| Compound | Space group | System | Theory | Average volume per atom [Å³/atom] | expt. |
|---|---|---|---|---|---|
| MnRhGe | P6̄2m, No. 189 | ε_[11̄00] = -3%, uniaxial | PBEsol | 14 | unstrained MnRhGe (Ima2): volume = 14.71 Å³/atom (diffraction) |